Computed values

LDA run on Cd2HgZnTe4 (Pmm2) (remark: without LO-TO splitting) finished: highest optical phonon frequency at Γ = 181 cm^-1
PBEsol run on La2AgIn3 (P3m1, no. 156), pressurized to 3 GPa finished: softest optical mode frequency at q = 0 (negative if unstable) = 81.80 cm^-1
HSE06 run on BaY2O2 (I4/mmm, no. 139) finished: C33 = 57.94 GPa, C44 = 7.67 GPa, VRH Poisson's ratio = 0.272
PBEsol run on LaAu2ZnGe (I-4m2, no. 119) finished: cell volume per atom = 20.5 Å^3/atom
HSE06 run on Y3Ru2In (P4/mmm, no. 123) finished: softest optical mode frequency at q = 0 (negative if unstable) = 69.92 cm^-1
BEEF-vdW run on SrMg7O8 (P3m1, no. 156) finished: electron band mass = 0.35 m_e
N12 run on Au (Fm-3m), +3% biaxial strain in the (111) plane, other dimensions held finished: D(E) averaged from about 0.2 eV below to about 0.2 eV above E_F = 0.289 states/eV per atom, ⟨v_F⟩ = 13.54 10⁵ m/s, isotropically averaged Drude plasma energy = 8.752 eV, ab-plane unscreened plasma frequency = 8.726 eV, intraband plasma energy for polarisation parallel to the c axis = 8.806 eV, ρ × λ (directional average) = 8.792 10⁻¹⁶ Ω m² [observed: unstrained Au (Fm-3m): plasma energy 9.03 eV (Drude fit by eye to infrared optical constants), plasma energy 9.06 eV (Drude fit to measured dielectric function), plasma energy 8.6 eV (Drude model)]
PET-MAD-S 1.6+D3(BJ) (machine-learned potential) run on magnesium fluorotitanate (Fm-3m, no. 225) finished: cell volume per atom = 14.1 Å^3/atom
rMS-RPBEl run on Hf2ZrS2TeSe3 (Cm, no. 8) (remark: doubtful: it includes the strain energy of another functional's geometry) finished: alloy formation enthalpy from the C2/m parent compounds Hf2ZrS2Se4 and Hf2ZrS2Te4 = -0.605 meV/atom
rSCAN run on Nb4B2SnAs (P-6m2) finished: computed band gap = 0.00 eV
r2SCAN run on Cs2SrCdBi2 (P-4m2) finished: cell volume per atom = 43.9 Å^3/atom
r2SCAN run on ZrNiCuAl (F-43m, no. 216), biaxially strained by +1.5% in the (001) plane, cell otherwise fixed finished: avg. NN distance r_NN = 2.685 Å, shortest Cu–neighbor distance in the first coordination shell = 2.685 Å, d_max from Cu to its first coordination shell = 2.685 Å